compound; symmetry; case; expt.; method; result
cubic copper(I) perrhenate; Fd-3m, cubic; -; -; PBEsol; cell volume per atom 13.2 A^3/atom
orthorhombic ordered NiGe0.5Si0.5; Pmc21, orthorhombic; +0.5% biaxial strain parallel to (010); -; PET-MAD-S 1.6 (machine-learned potential); "elastic strain energy 0.442 meV per atom; mean in-plane normal stress in the tension-positive convention 1.083 GPa"
orthorhombic Ba2YInSe5; Cmc21, orthorhombic; -; band gap = 2.31 eV (powder, diffuse reflectance); HSE06@PBE; calculated Eg 2.00 eV
orthorhombic SnGeSi2O8; Immm, orthorhombic; -; -; PBEsol; hole effective mass (harmonic mean over directions) 1.310 m0